Computed values

## TiNb3Ga2, (010) film, about 13 Å thick (on the ordered crystal's own axes), with Zn for the outermost Ga
HSE06 results
E_vac − E_F: 3.85 eV

## monoclinic Rh₂CuAl₈ (010) surface in C2/m, film thickness 13.6 Å
LDA results
E_vac − E_F: 4.55 eV

## AuAg3 in Cmcm, (001) surface, 9.4 Å film
r2SCAN results
E_vac − E_F: 4.45 eV

## monoclinic W₂STe₃ in Pm, nanosheet, 2-layer-thick film
r2SCAN+rVV10 results
remark: doubtful
E_vac − E_F: 4.48 eV

## Pd2In in C2/m, (110) surface, 3.7 Å film
BEEF-vdW results
E_vac − E_F: 4.51 eV

## Ti2Au2C in R-3m, (10-11) surface, 10.5 Å film
LDA results
E_vac − E_F: 3.81 eV

## MgAgCuIn in F-43m, (110) surface, 6.9 Å film
PBEsol results
remark: doubtful: the cells may differ in a second way, such as a distortion that only some of them made, so their differences needn't come from the stated change
E_vac − E_F: 4.31 eV

## tetragonal Y₂CoAg (110) surface in P4/mmm, film thickness 9.5 Å
PBEsol results
E_vac − E_F: 3.30 eV

## orthorhombic TiCu₂ (100) surface in Cmcm, film thickness 15.7 Å
WC results
E_vac − E_F: 4.77 eV

## orthorhombic NiS₂ (100) surface in Pnnm, film thickness 13.6 Å
LDA results
E_vac − E_F: 5.10 eV

## 4Hb-TaS2 in P63/mmc, sheet, 3 layers
r2SCAN+D3(BJ) results
E_vac − E_F: 5.16 eV
observed: TaS2 (P-3m1): work function 5.2 eV

## orthorhombic Ta₃Pd (010) surface in Cmmm, film thickness 11.0 Å
HSE06 results
E_vac − E_F: 4.51 eV

## rhombohedral BiAs₃ (0001) surface in R3̄m, film thickness 11.0 Å
v2-sregTM results
remark: doubtful
E_vac − E_F: 4.48 eV

## CaAuZn₃, slab cut parallel to the (100) plane, ~8 Å thick, outermost Au replaced by Cu
PBEsol results
E_vac − E_F: 3.58 eV

## MnAsSe4, sheet
PBEsol results
E_vac − E_F: 5.32 eV

## HfPdCu in I4mm, (110) surface, 11.9 Å film
BLYP results
E_vac − E_F: 3.57 eV

## orthorhombic CaMg₅Ag₂ (100) surface in Immm, film thickness 5.4 Å
rMS-RPBEl results
E_vac − E_F: 3.37 eV

## monoclinic Pd₈InAl₂ (100) surface in C2/m, film thickness 19.3 Å
PBEsol results
E_vac − E_F: 4.57 eV

## orthorhombic TiCuB (001) surface in Cmcm, film thickness 7.5 Å
r2SCAN results
E_vac − E_F: 4.02 eV

## tetragonal Ta₂AuAl (110) surface in P4/mmm, film thickness 6.0 Å
BEEF-vdW results
E_vac − E_F: 4.28 eV

## Pd3Au4 in Immm, (010) surface, 7.9 Å film
PBEsol results
E_vac − E_F: 5.32 eV

## cubic Mg₂AuAg (110) surface in Fm3̄m, film thickness 13.9 Å
PBEsol results
E_vac − E_F: 4.12 eV

## tetragonal Sc₄PdAg₃ (110) surface in P4/mmm, film thickness 11.8 Å
r2SCAN+SOC results
E_vac − E_F: 3.56 eV

## VWSn in I4/mmm, (110) surface, 8.9 Å film
r2SCAN results
remark: doubtful
E_vac − E_F: 4.73 eV

## tetragonal V₂S in P4/nmm, nanosheet, 3-layer-thick film
vdW-DF2 results
E_vac − E_F: 4.62 eV

## BaRhPdSb2 in P4/nmm, (100) surface, 7.0 Å film
r2SCAN results
E_vac − E_F: 3.62 eV

## monoclinic ZrSnS₂Te₂ in Pm, nanosheet, 3-layer-thick film
r2SCAN results
remark: doubtful
E_vac − E_F: 5.61 eV

## tetragonal MgLa₂Y (100) surface in I4̄m2, film thickness 9.9 Å
HSE06 results
E_vac − E_F: 2.88 eV

## CaIr₂B₂, slab cut parallel to the (010) plane, ~9 Å thick, outermost Ca replaced by Gd
HSE12s results
E_vac − E_F: 4.67 eV

## TiCoSi4 in R-3m, (11-20) surface, 3.6 Å film
optB86b-vdW results
E_vac − E_F: 4.69 eV

## YbTl3 in Pm-3m, (111) surface, 8.2 Å film
r2SCAN results
E_vac − E_F: 3.62 eV

## cubic CaTcF₆ (001) surface in Fm3̄m, film thickness 8.3 Å
HISS+SOC results
E_vac − E_F: 6.70 eV